half-Heusler LiMgSb by DFT (r2SCAN) => bulk modulus 40 GPa
α-antimony tritelluride by r²SCAN+D4 => bulk modulus 28 GPa; vs measured: bulk modulus = 40 GPa (equation of state with B' = 4.0)